DFT results

| Formula | Space group | Case | Functional | Remark | top zone-centre optical mode [1/cm] | expt. |
|---|---|---|---|---|---|---|
| C | - | sheet | PBEsol | without LO-TO splitting | 1581 | - |
| orthorhombic tridymite (SiO2) | C222_1 | under biaxial strain of +1% in the (001) plane | PBE | without LO-TO splitting | 1215 | unstrained SiO2 (P42/mnm): highest zone-centre phonon 966.2 cm⁻¹ (Raman) |
| NbC | P6_3/mmc | in the NbN lattice | PET-OMAD-S (machine-learned potential) | without LO-TO splitting | 688 | - |
| tetragonal LaOCl | P4/nmm | (001)-plane biaxial strain: +3%, cell clamped out of plane | PBE | without LO-TO splitting | 423 | - |
| ST12 Ge | - | +1.2% uniaxial deformation along [110] | CHGNet 0.3.0 (machine-learned potential) | doubtful: it relaxed to a cell whose proportions differ from the given one's by over 8%; without LO-TO splitting | 166 | unstrained Ge (diamond type, Fd-3m): highest zone-centre phonon 301 cm⁻¹ (Raman scattering) |
| zinc-blende InAs | F-43m | - | r²SCAN+D3(BJ) | without LO-TO splitting | 214 | highest zone-centre phonon 217.3 cm⁻¹ (zinc blende, 300 K, Raman) |
| SnPbO2 | P4mm | - | r²SCAN+rVV10 | without LO-TO splitting | 457 | - |
| ordered Ta0.5Nb0.5C | P4/mmm | - | PET-OMat-S (machine-learned potential) | without LO-TO splitting | 573 | - |
| ZrSi5C3Ge3 | P3m1 | - | PET-OMat-S (machine-learned potential) | without LO-TO splitting | 748 | - |
| CuAu-ordered In0.5Ga0.5P | P-4m2 | under biaxial strain of +2% in the (001) plane | PBE | without LO-TO splitting | 314 | unstrained In0.5Ga0.5P (alloy, F-43m): highest zone-centre phonon 372 cm⁻¹ (infrared transmission) |
| SnMoTe4 | P2/m | - | LDA | without LO-TO splitting | 209 | - |
| ordered SnS0.5Te0.5 | P4/mmm | pressure: 2 GPa | RPBE | without LO-TO splitting | 104 | - |
| HgIn | R-3m | under biaxial strain of +2.4% in the (0001) plane | PBEsol | without LO-TO splitting | 125 | - |
| Zr2N2O | P21/m | -3% biaxial strain in the (001) plane | PET-MAD-S 1.6 (machine-learned potential) | without LO-TO splitting | 682 | - |
| ScRuB | P-62m | - | PET-MAD-S 1.6 (machine-learned potential) | without LO-TO splitting | 507 | - |
| Ga2O3 | R-3c | in the Sc2O3 lattice | PBE | without LO-TO splitting | 487 | unstrained Ga2O3 (beta (monoclinic), C2/m): highest zone-centre phonon 766.2 cm⁻¹ (single crystal, Raman spectroscopy) |
| ZrMoS4 | P-6m2 | under biaxial strain of -1.6% in the (0001) plane | LDA | without LO-TO splitting | 441 | - |
| ordered Sn0.5Ge0.5O | P4/nmm | under biaxial strain of +3% in the (001) plane | rev-vdW-DF2 | without LO-TO splitting | 493 | - |
| wurtzite InP | P63mc | - | GFN1-xTB (tight binding) | without LO-TO splitting | 336 | InP (zinc blende (B3), F-43m): highest zone-centre phonon 306.9 cm⁻¹ (confocal micro-Raman) |
| ordered Hg0.5Zn0.5Se | R3m | under biaxial strain of +1% in the (0001) plane | Stillinger-Weber (force field) | without LO-TO splitting | 314 | - |
| Li16Ta2As8O | R-3 | - | MACE-MPA-0 (machine-learned potential) | without LO-TO splitting | 396 | - |
| Cu3Co2Ni3 | P-4m2 | - | PET-OMat-S (machine-learned potential) | without LO-TO splitting | 278 | - |
| CaCd2ZnO4 | P3m1 | - | MACE-MPA-0 (machine-learned potential) | without LO-TO splitting | 499 | - |
| ordered Ba2Sb0.5As0.25P0.25 | Amm2 | - | MACE-MPA-0 (machine-learned potential) | without LO-TO splitting | 133 | - |
| Ru3IrO8 | C2/m | - | MACE-MPA-0 (machine-learned potential) | without LO-TO splitting | 606 | - |
| YScSi2O7 | C2 | +1.2% biaxial strain in the (001) plane | PBEsol | without LO-TO splitting | 1026 | - |
| AuMnP | P-62m | - | MACE-MPA-0 (machine-learned potential) | without LO-TO splitting | 239 | - |
| YScInN3 | Imm2 | - | PET-MAD-S 1.6+D3(BJ) (machine-learned potential) | without LO-TO splitting | 544 | - |
| rutile GeO2 | P42/mnm | +0.75% biaxial strain in the (110) plane | PBE | without LO-TO splitting | 773 | unstrained GeO2 (rutile-type, P42/mnm): highest zone-centre phonon 873 cm⁻¹ (300 K, micro-Raman spectroscopy) |
| Sc2PbSnO6 | R-3 | - | SevenNet-l3i5 (machine-learned potential) | without LO-TO splitting | 643 | - |
| Pb3Si3N8 | P-6 | - | PET-OMAD-S (machine-learned potential) | without LO-TO splitting | 893 | - |
| ordered MgS0.5Se0.5 | P3m1 | - | PET-MAD-S 1.6 (machine-learned potential) | without LO-TO splitting | 335 | - |